crystal; space group; functional; result; measured
BaMnTcO6; No. 149; r²SCAN+U shifted to the HSE06 gap; "n(0) 2.33; clamped-ion dielectric permittivity ε(∞) 5.42; n at 589 nm 2.60; optical birefringence (λ → ∞) 0.190; birefringence (λ = 589 nm) 0.357; threshold energy for direct absorption of 1 per micrometer 2.08 eV"; -
Sr3Pt2Cu4; No. 12; DFT (r2SCAN); "electron occupation of the 5d subshell per platinum atom 9.5; occupied Pt 5d band center relative to the Fermi level -2.87 eV; electron occupation of the 3d subshell per copper atom 9.8; occupied Cu 3d band center relative to the Fermi level -2.75 eV"; -
AgBiO(SeO4); C2/c; DFT (r2SCAN); "mh* along c 0.22 m0; hole effective mass along a* 8.2 m0; mh* along b 13 m0"; -
MnCo4In; F-43m; DFT (r2SCAN); volume 13 A^3/atom; -
Ni2VO3(PO4); No. 8; r²SCAN+U; "Pugh's ductility index (B/G) 2.28; longitudinal sound velocity 7.13 km s⁻¹; shear sound velocity 3.75 km s⁻¹; average sound speed v_avg 4.19 km s⁻¹; Debye characteristic temperature 560 K; minimum lattice contribution to the thermal conductivity 1.6 W m⁻¹ K⁻¹"; -
CaBi2MnO6; R3; r²SCAN+U; splitting between the top valence band and the next same-spin band 0.01 eV; -
Ba2ThMg2Bi4; No. 12; r²SCAN+rVV10; "linear pressure coefficient of Eg -58.1 meV/GPa; computed band gap volume deformation potential 2.29 eV; computed logarithmic volume derivative of the minimum direct bandgap 2.25 eV; modulus of hydrostatic compression 39.4 GPa"; -
InZrS2; R-3m; r²SCAN+rVV10; "principal EFG component Vzz at the In site 6.39 ×10²¹ V/m²; asymmetry parameter of the electric field gradient at In 0.00; In quadrupolar coupling magnitude 119 MHz; highest In NQR frequency 19.9 MHz; principal EFG component Vzz at the Zr site -2.77 ×10²¹ V/m²; asymmetry parameter of the electric field gradient at Zr 0.00"; -
La2NiPuO8; No. 2; r²SCAN+U; "effective DOS Nv (T = 300 K) 3.4e+20 cm^-3; splitting between the top valence band and the next same-spin band 0.16 eV; absolute VBM↑–VBM↓ separation 0.07 eV"; -
La2MgAl2; No. 127; DFT (r2SCAN); "magnetization 0.076 T; spin polarization at EF -2 %"; -
Ta4NbRu5; No. 123; DFT (r2SCAN); ΔHf -0.3 eV atom⁻¹; -
La2Pt3Ge; No. 69; DFT (r2SCAN); "Drude plasma frequency 2.08 eV; RMS Fermi velocity 3.34 ×10⁵ m/s; interconnect figure of merit ρλ 41.0 ×10⁻¹⁶ Ω m²; minimum plasma energy ħω_p 1.80 eV; largest principal plasma frequency 2.38 eV; product of resistivity and electron mean free path along the most favourable axis 33.5 ×10⁻¹⁶ Ω m²"; -
CsSrAs; No. 62; hybrid DFT (HSE06); "computed smallest valence-to-conduction band separation at the same k-point 2.27 eV; computed band gap including spin-orbit coupling 2.20 eV"; -
Rb2SnO3 (rubidium stannate); No. 63; r²SCAN shifted to the HSE06 gap; "n(0) 1.74; clamped-ion dielectric permittivity ε(∞) 3.01; n at 589 nm 1.77; optical birefringence (λ → ∞) 0.016; birefringence (λ = 589 nm) 0.020; Abbe coefficient 32"; -
La3RuC4; No. 12; DFT (r2SCAN); computed band gap 0.0 eV; -
Cs2AsBrCl6; No. 225; r²SCAN with spin–orbit coupling; r2SCAN band gap with spin-orbit coupling 0.13 eV; -
V(BF4)F; C2/c; hybrid DFT (HSE06); computed smallest valence-to-conduction band separation at the same k-point 4.44 eV; -
SnTe3O8; No. 206; DFT (r2SCAN); volume 15 A^3/atom; volume 14.42 Å³/atom (diffraction)
TiFe4Ga3; No. 47; DFT (r2SCAN); "bandwidth of hyperbolic dispersion 0.00 eV; interband ε2 averaged over 800–2500 nm 45"; -
La2In8Al; No. 123; DFT (r2SCAN); "modulus of rigidity 24.1 GPa; modulus of elasticity 62.7 GPa; negative ratio of transverse to axial strain 0.30; volumetric mass density 6.95 g/cc; modulus of hydrostatic compression 52.9 GPa; universal anisotropy index A^U 0.09"; -
CsBa(CO3)2; No. 15; hybrid DFT (HSE06); computed Eg (one spin channel) 7.11 eV; -
Na3P3O6N3H3·H2O; No. 5; hybrid DFT (HSE06); computed band gap 6.6 eV; -
FePt4CuGa2; No. 123; DFT (r2SCAN); "Drude plasma frequency 6.29 eV; RMS Fermi velocity 7.76 ×10⁵ m/s; interconnect figure of merit ρλ 11.0 ×10⁻¹⁶ Ω m²; minimum plasma energy ħω_p 4.79 eV; largest principal plasma frequency 6.91 eV; product of resistivity and electron mean free path along the most favourable axis 9.12 ×10⁻¹⁶ Ω m²"; -
cubic nickel diphosphide; No. 205; DFT (r2SCAN); N(EF) 0.059 per eV per atom; -